{"compound": "Ga2Cr2SeS5", "space_group": "Cm", "method": "r²SCAN+rVV10", "magnetic moment per atom [Bohr magnetons per atom]": 0.60}
{"compound": "ZrMnGe2", "space_group": "P4/nmm", "system": "(100) surface, 11.2 Å film", "method": "DFT-HSE06", "magnetic moment per atom [Bohr magnetons per atom]": 0.89}
{"compound": "V4Rh4Co", "space_group": "I4/mmm", "system": "(001) surface, 5.5 Å film", "method": "DFT-r2SCAN", "remark": "doubtful", "magnetic moment per atom [Bohr magnetons per atom]": 0.56}
{"compound": "Ni3PdCo", "space_group": "Cm", "method": "DFT-PBEsol", "magnetic moment per atom [Bohr magnetons per atom]": 0.81}
{"compound": "RhU2C2", "space_group": "I4/mmm", "system": "(001) face, 12.3 Å film", "method": "PBEsol+SOC", "magnetic moment per atom [Bohr magnetons per atom]": 0.30}
{"compound": "SnFeMn2", "space_group": "F-43m", "method": "HISS", "magnetic moment per atom [Bohr magnetons per atom]": 2.69, "experiment": "SnFeMn2 (alloy, P63/mmc): saturation moment per atom 1.045 μB (5 K, neutron powder diffraction)"}
{"compound": "TiVO4", "space_group": "C2221", "system": "(110) surface, 13.8 Å film", "method": "DFT-r2SCAN", "magnetic moment per atom [Bohr magnetons per atom]": 0.17}
{"compound": "Sc5IrIn4", "space_group": "P4/mmm", "system": "(110) surface, 8.9 Å film", "method": "DFT-r2SCAN", "remark": "doubtful: a missing or small moment may come from starting with too little spin, or none", "magnetic moment per atom [Bohr magnetons per atom]": 0.01}
{"compound": "NiPdCo", "space_group": "C2/m", "method": "r²SCAN-L", "magnetic moment per atom [Bohr magnetons per atom]": 0.95}
{"compound": "Cs2VF4", "space_group": "I4/mmm", "system": "(001) surface, 7.3 Å film", "method": "vdW-DF-C09", "remark": "not the ground state", "magnetic moment per atom [Bohr magnetons per atom]": 0.43}
{"compound": "CoTiRhSe4", "space_group": "Cm", "system": "(010) surface, 5.2 Å film", "method": "DFT-HSE06", "magnetic moment per atom [Bohr magnetons per atom]": 0.38}
{"compound": "V4Co3Os", "space_group": "Im-3m", "method": "DFT-PBEsol", "magnetic moment per atom [Bohr magnetons per atom]": 0.77}
{"compound": "clinopyroxene CoSrGe2O6", "system": "(001) face, 5.3 Å film", "method": "DFT-PBEsol", "magnetic moment per atom [Bohr magnetons per atom]": 0.30}
{"compound": "MnYCsBr6", "space_group": "P312", "system": "(11-20) face, 3.5 Å film", "method": "DFT (LDA)", "magnetic moment per atom [Bohr magnetons per atom]": 0.56}
{"compound": "Cu2NiRh", "space_group": "C2/m", "system": "(010) face, 7.7 Å film", "method": "DFT-HSE06", "magnetic moment per atom [Bohr magnetons per atom]": 0.46}
{"compound": "NiCoCaGe2", "space_group": "I-4m2", "system": "(100) face, 7.9 Å film", "method": "DFT-HSE06", "magnetic moment per atom [Bohr magnetons per atom]": 0.24}